{"formula": "Cd₂Hg₃STe₄", "sg": "Cm, monoclinic", "case": "-0.8% [010] uniaxial strain", "xc": "DFT-LDA", "volume [Å^3/atom]": 31.6}
{"formula": "zinc oxide (ZnO)", "sg": "Pm-3n, cubic", "xc": "PET-OMAD-S (machine-learned potential)", "volume [Å^3/atom]": 14.5, "experiment": "ZnO (P63mc): volume = 11.90 Å³/atom (293 K, diffraction)"}
{"formula": "potassium auride (KAu)", "sg": "P-6m2, hexagonal", "xc": "DFT (PBEsol)", "volume [Å^3/atom]": 35.5}
{"formula": "calcium arsenide (Ca₃As₂)", "sg": "P-3m1, trigonal", "xc": "HSE06 hybrid DFT", "remark": "doubtful: it relaxed to a cell whose proportions differ from the given one's by over 8%", "volume [Å^3/atom]": 28.6}
{"formula": "FeCo2Pd", "sg": "P4mm", "xc": "DFT (PBEsol)", "volume [Å^3/atom]": 11.8}
{"formula": "Sn₃Si₂Ge₄C₃", "sg": "Cm, monoclinic", "xc": "HSE03", "volume [Å^3/atom]": 18.7}
{"formula": "BaSrAlTaO₆", "sg": "F-43m, cubic", "xc": "PET-OMAD-S (machine-learned potential)", "volume [Å^3/atom]": 12.2}
{"formula": "SiRu₂O₆", "sg": "P-31m, trigonal", "xc": "DFT (PBEsol)", "remark": "doubtful", "volume [Å^3/atom]": 9.1}
{"formula": "IrPt2", "sg": "P-3m1", "xc": "DFT (PBEsol)", "volume [Å^3/atom]": 14.7}
{"formula": "YCu4Ag", "sg": "F-43m", "xc": "HISS", "volume [Å^3/atom]": 15.4}
{"formula": "Ir2ZnAl", "sg": "I4/mmm", "xc": "HSE06 hybrid DFT", "volume [Å^3/atom]": 13.4}
{"formula": "CSi3", "sg": "Cmcm", "xc": "GFN1-xTB (tight binding)", "volume [Å^3/atom]": 16.1}
{"formula": "LaAgZnSb₂", "sg": "P3m1, trigonal", "xc": "DFT-LDA", "volume [Å^3/atom]": 25.4}
{"formula": "Ag₃AlGa₂O₆", "sg": "C2/m, monoclinic", "case": "-1% [001] uniaxial strain", "xc": "MS1", "volume [Å^3/atom]": 11.8}
{"formula": "Ba₂Sc₂O₅", "sg": "P4/mmm, tetragonal", "xc": "HSE06 hybrid DFT", "volume [Å^3/atom]": 15.6}
{"formula": "LaLuV₂O₈", "sg": "I-4m2, tetragonal", "case": "-0.5% (001) biaxial strain", "xc": "rMS-RPBEl", "volume [Å^3/atom]": 14.3}